formula & symmetry & case & theory & result & measured \\
\hline
rhombohedral Mo₆W & #148 & under biaxial strain of -2% in the (0001) plane & PBEsol & lattice constant a 11.49 Å; lattice constant c 2.774 Å; density 11.92 g/cm³; mean distance to the nearest neighbour 2.671 Å; shortest distance from Mo to its first shell of neighbours 2.671 Å; longest distance from Mo to its first shell of neighbours 2.774 Å & - \\
orthorhombic MoTiTa₂O₈ & #44 & - & PBE & formation energy -2.57 eV per atom & - \\
Cu3Mn3PSb2 & P3m1 & - & SevenNet-0 (machine-learned potential) & lowest optical phonon at the zone centre (negative if imaginary) -41.97 cm⁻¹ & - \\
NaZnCoF6 & P42nm & - & PBE+U & largest spin moment on one atom 3.260 μB & - \\
InS & - & two-dimensional crystal, uniaxial strain of -2.4% parallel to the shortest primitive vector & PBEsol & electron affinity 4.45 eV & - \\
fcc Co & - & - & PBEsol & lattice constant a 3.463 Å; density 9.428 g/cm³; mean distance to the nearest neighbour 2.449 Å; shortest distance from Co to its first shell of neighbours 2.449 Å; longest distance from Co to its first shell of neighbours 2.449 Å & a = 3.544 Å (αCo (fcc)), density 8.8 g/cm³ (fcc, 298 K) \\
monoclinic Mo₃W₂Nb & #12 & under biaxial strain of +0.8% in the (010) plane & PBEsol & density of states within about 0.2 eV of the Fermi level 0.465 states/eV per atom; energy relative to the unstrained cell 2.534 meV/atom; mean in-plane stress, positive in tension 3.479 GPa & - \\
CoH & Fm-3m & - & WC & density of states within about 0.2 eV of the Fermi level 0.625 states/eV per atom; mean Fermi velocity 3.536 10⁵ m/s; spin polarisation near the Fermi level -54.97 %; largest spin moment on one atom 1.183 μB & ordered moment 1.3 μB (powder, for Co) \\
tetragonal GaInO₃ & #140 & at 5 GPa & PET-OMat-S (machine-learned potential) & volume 10.9 Å³ per atom & GaInO3 (P63/mmc) at ambient pressure: volume 11.42 Å³/atom (diffraction) \\
rhombohedral AlYO₃ & #167 & uniaxially strained by -2.4% along [0001] & PET-OMat-S (machine-learned potential) & energy relative to the unstrained cell 6.133 meV/atom; uniaxial stress, positive in tension -8.106 GPa & - \\
chalcopyrite ZnSiAs₂ & - & with the lattice vectors of ZnGeAs₂ & PBEsol & elastic constant C13 40.29 GPa; elastic constant C33 99.92 GPa; elastic constant C44 53.92 GPa; Poisson's ratio (Hill average) 0.215; longitudinal speed of sound in a polycrystal 5.086 km/s; transverse speed of sound in a polycrystal 3.066 km/s & - \\
monoclinic Zn₃CoO₄ & #6 & - & PBEsol & largest spin moment on one atom 2.222 μB & - \\
cubic Pd₃Ta & #221 & - & PET-OMat-S (machine-learned potential) & bulk modulus 198 GPa & - \\
tetragonal BiLiRb₂Cl₆ & #123 & - & PET-OMat-S (machine-learned potential) & lowest optical phonon at the zone centre (negative if imaginary) -117.2 cm⁻¹ & - \\
CLYC (YLiCs₂Cl₆) & - & at 6 GPa & HSE06+D3(BJ) & calculated smallest direct gap 6.222 eV & YLiCs2Cl6 (Fm-3m) at ambient pressure: band gap 7.5 eV (estimate from optical spectroscopy) \\
orthorhombic GaAg₆Sb & #25 & - & PET-OMAD-S (machine-learned potential) & volume 17.5 Å³ per atom & - \\